First-principles data

We ran optB86b-vdW on SnZnS2 (space group R3m) and found that its average volume per atom is 24.7 Å³/atom.
We ran MACE-MPA-0 (machine-learned potential) on Sr2TiSnO6 (space group I4/m) and found that its average volume per atom is 12.9 Å³/atom.
When Ag2Ni3SbO8 (space group R-3m) is calculated with PET-OMat-S (machine-learned potential), the average volume per atom is 12.2 Å³/atom.
When HfOS (hafnium oxysulfide) (space group P213) is calculated with MACE-MPA-0 (machine-learned potential), the average volume per atom is 15.3 Å³/atom.
Experimentally, Ta2O5 (Pmmm) has a volume of 12.73 Å³/atom (diffraction). When Ta2O5 (tantalum(V) oxide) (space group Cmmm) is calculated with r²SCAN, the average volume per atom is 13.9 Å³/atom.
When Pb2SiC (space group R3m) is calculated with LDA, the average volume per atom is 22.9 Å³/atom.
We ran LDA on Mg2ZnO3 (space group P-3m1) (ε_[0001] = -1%, uniaxial) and found that its average volume per atom is 9.2 Å³/atom.
When ScInN2 (space group P4/mmm) is calculated with PET-MAD-S 1.6 (machine-learned potential), the average volume per atom is 12.0 Å³/atom.
When AlB4P5 (space group Cm) is calculated with PBE+D3(BJ), the average volume per atom is 13.0 Å³/atom.
When Al2Ga2PAs3 (space group Cm) is calculated with SevenNet-0 (machine-learned potential), the average volume per atom is 22.9 Å³/atom.
Measurements on Si (Fd-3m) find a volume of 20.02 Å³/atom (300 K, diffraction). We ran SCAN on silicon-II and found that its average volume per atom is 15.0 Å³/atom.
When Bi2CrNiO6 (space group P4mm) is calculated with SevenNet-0 (machine-learned potential), the average volume per atom is 12.9 Å³/atom.
We ran LDA on GaAlO3 (space group Cm) and found that its average volume per atom is 9.7 Å³/atom.
When CaGa2HfO6 (space group R-3) (at 3 GPa) is calculated with r²SCAN, the average volume per atom is 12.8 Å³/atom.
We ran r²SCAN on Ge2SnSiO8 (space group Pmmm) and found that its average volume per atom is 9.7 Å³/atom.
We ran GGA-PBE on ZrPbS (space group P4/nmm) and found that its average volume per atom is 22.6 Å³/atom.
In the lab, ZnO (P63mc) shows a volume of 11.90 Å³/atom (293 K, diffraction). When body-centered tetragonal zinc(II) oxide is calculated with r²SCAN, the average volume per atom is 12.3 Å³/atom.
Experimentally, Li3Pb (Fm-3m) has a volume of 18.69 Å³/atom (diffraction). We ran r²SCAN on Li3Pb (space group Fm-3m) and found that its average volume per atom is 18.7 Å³/atom.
We ran GGA-PBE on BiGa2N3 (space group P3m1) and found that its average volume per atom is 14.4 Å³/atom.
We ran GGA-PBE on Ge2ZrSiO6 (space group P4/mmm) and found that its average volume per atom is 12.0 Å³/atom.
When MgLaLuO4 (space group I4mm) (under 4.5 GPa) is calculated with GGA-PBEsol, the average volume per atom is 12.1 Å³/atom.
We ran GGA-PBEsol on Ga2PSb (space group P4/mmm) and found that its average volume per atom is 20.1 Å³/atom.
When MgSiN2 (magnesium silicon nitride) (space group R3m) (+1.5% (0001) biaxial strain) is calculated with GGA-PBE, the average volume per atom is 11.3 Å³/atom.
When Co2Ni2GeSi3 (space group Pm) (-3% (001) biaxial strain) is calculated with SevenNet-0 (machine-learned potential), the average volume per atom is 12.1 Å³/atom.
When Mg4Bi2BrCl (space group P2/m) is calculated with PET-OMat-S (machine-learned potential) (remark: doubtful: the cells may differ in a second way, such as a distortion that only some of them made, so their differences needn't come from the stated change), the average volume per atom is 34.3 Å³/atom.
We ran PBE+U on Ag4Cr3CoO8 (space group C2/m) and found that its average volume per atom is 12.2 Å³/atom.
When CdZn4O5 (space group I-4m2) is calculated with GGA-PBEsol, the average volume per atom is 12.6 Å³/atom.
When RbBiO2 (space group R-3m) is calculated with r2SCAN+SOC, the average volume per atom is 18.6 Å³/atom.
In experiments on TiO2 (P42/mnm), the volume is 10.38 Å³/atom (diffraction). When TiO2 (titania) (space group Fd-3m) is calculated with GGA-PBE, the average volume per atom is 24.6 Å³/atom.
Measurements on NdSe (Fm-3m) find a volume of 25.40 Å³/atom (diffraction). We ran MACE-MPA-0 (machine-learned potential) on rock-salt neodymium monoselenide (space group Fm-3m) and found that its average volume per atom is 26.7 Å³/atom.
We ran GGA-PBEsol on LiLaV2O7 (space group I-4m2) and found that its average volume per atom is 11.7 Å³/atom.
We ran CHGNet 0.3.0 (machine-learned potential) on Sc2MoN2O2 (space group P-6m2) (under 2.5 GPa) and found that its average volume per atom is 12.2 Å³/atom.